sternbergite (AgFe2S3): theory against experiment

Density: calculated: r2SCAN 4.24 g/cm³ | experiment: 4.275 g/cm³ (sternbergite, calculated from X-ray cell); 4.303 g/cm³ (sternbergite, 298 K, X-ray cell volume)
Volume: calculated: r2SCAN 20.59 Å³/atom | experiment: 20.36 Å³/atom (diffraction)